Calculated properties

Within PBE, the (11-20) surface of BaAl2P2 (space group P63/mmc) (7.9 Å film) is found to have a mean distance to the nearest neighbour of 2.493 Å, a distance between the film's outermost nuclei of 6.672 Å and a shortest distance between two atoms of 2.294 Å.

the wurtzite cadmium(II) selenide (10-10) surface (15.2 Å film) was studied in PBE, where its surface energy equals 0.24 J/m2.

Within PBE+D3(BJ), a freestanding sheet of 1T-tin(IV) selenide (space group P-3m1, #164) (5 layers) is found to have a mean distance to the nearest neighbour of 2.729 Å, a height between the outermost atoms of 27.22 Å and a mean spacing of the layers of 6.007 Å.

BiPd<sub>6</sub>Sb<sub>3</sub>Se<sub>4</sub> (space group Cm, #8) was studied in r2SCAN, where its density of states within about 0.4 eV of the Fermi level equals 0.316 states/eV per atom.

A (010) slab of hafnium zirconate (HfZrO<sub>4</sub>) (space group P2<sub>1</sub>/m, #11) (5.4 Å film) was studied in PBE, where its mean distance to the nearest neighbour equals 2.017 Å, its distance between the film's outermost nuclei equals 5.093 Å and its shortest distance between two atoms equals 1.935 Å.

rock-salt HfN (space group Fm-3m) was studied in optB86b-vdW, where its volume equals 11.5 Å³/atom. Experimentally, HfN (Fm-3m) has a volume of 11.53 Å³/atom (diffraction).

Within PBEsol, the Sn<sub>Ga</sub> defect in indium gallium nitride (InGa<sub>2</sub>N<sub>3</sub>) (space group I-4m2, #119) (under +2% of biaxial strain in the (001) plane (on the ordered crystal's own axes), 1 in 10) is found to have a substitution energy of 1.73 eV.

The v<sub>S</sub><sup>×</sup> defect in 2H-tantalum(IV) sulfide (24-atom cell, S-rich) was studied in MACE-MPA-0 (machine-learned potential) (remark: doubtful: it includes the strain energy of another functional's geometry), where its formation energy equals 2.43 eV.